formula	space group	system	functional	calculated bandgap energy [eV]	measured
SnGeSb4Te8	Cm	+2.4% biaxial strain in the (001) plane, other dimensions held	GGA-PBEsol	0.00	-
NaAu3Se2	P-3m1, No. 164	-	HSE06@PBE	1.33	-
rocksalt NaBr	-	-	HSE06@PBE	5.30	band gap = 7.5 eV (NaCl structure, approximate value)
La2AlRuO6	P4/mmm, No. 123	pressurized to 6 GPa	LAK	0.00	-
Sc2GaN3	P-3m1, No. 164	-	GW (G₀W₀@LDA)	1.89	-
Al2PCl	P3m1, No. 156	-	HSE	1.21	-
Nb3TiO8	Cmmm, No. 65	uniaxial strain ε = -1.5% along [010]	GGA-PBE	0.00	-
GaB3N2P2	Cm, No. 8	-	LDA	0.46	-
Cd2MgZnTe4	C2, No. 5	-	GGA-PBE	1.09	-
ScIn3O6	R3	-3% uniaxial strain along [0001]	GGA-PBE	2.22	-
ordered Cd0.5Zn0.5S	P-4m2, No. 115	biaxially strained by +0.5% in the (110) plane	GW (G₀W₀@PBE)	2.16	-
Sn4SiGe3	P3m1	-1.5% biaxial strain in the (0001) plane	GGA-PBE	0.00	-
ordered GaAs0.5Sb0.5	P3m1, No. 156	same cell size and shape as In2AsSb	r²SCAN	0.00	unstrained GaAs0.5Sb0.5 (alloy, F-43m): band gap = 0.81 eV
α-Ti	-	uniaxial strain ε = +1% along [1-100]	GGA-PBE	0.00	unstrained Ti (P63/mmc): band gap = 0 eV (a metal, no gap)
K2SnCl6	Fm-3m	+2.4% uniaxial strain along [110], other dimensions held	PW91	2.47	-
CdSc2S4	Aem2, No. 39	-	LDA	2.17	CdSc2S4 (spinel, Fd-3m): optical gap = 2.3 eV (optical absorption)
HfSi3C4	P3m1, No. 156	pressurized to 1.5 GPa	HSE	1.60	-
ordered Hf0.125Ti0.875Si	Fmmm, No. 69	biaxially strained by +3% in the (100) plane	GGA-PBEsol	0.00	-
cubic BaZrO3	Pm-3m	-0.75% biaxial strain in the (001) plane	PBE0	5.41	unstrained BaZrO3 (cubic perovskite, Pm-3m): band gap = 4.8 eV (powder, UV-visible spectroscopy)
PbMgI4	R-3m	-	GW (G₀W₀@PBEsol)	2.14	-
ordered Mg0.5Zn0.5O	P-6m2, No. 187	biaxially strained by -1.5% in the (10-10) plane	GW (G₀W₀@LDA)	3.36	Mg0.5Zn0.5O (alloy): band gap = 4.5 eV (film)
CuPt-ordered Ga2PAs	R3m	-	r²SCAN	1.44	Ga2PAs (alloy, F-43m): band gap = 2.0 eV (300 K)
BN	-	sheet, +0.75% biaxial strain in its plane	LDA	4.46	-
wurtzite AlAs	P63mc, No. 186	-	HSE	2.45	AlAs (F-43m): band gap = 2.16 eV (approximate)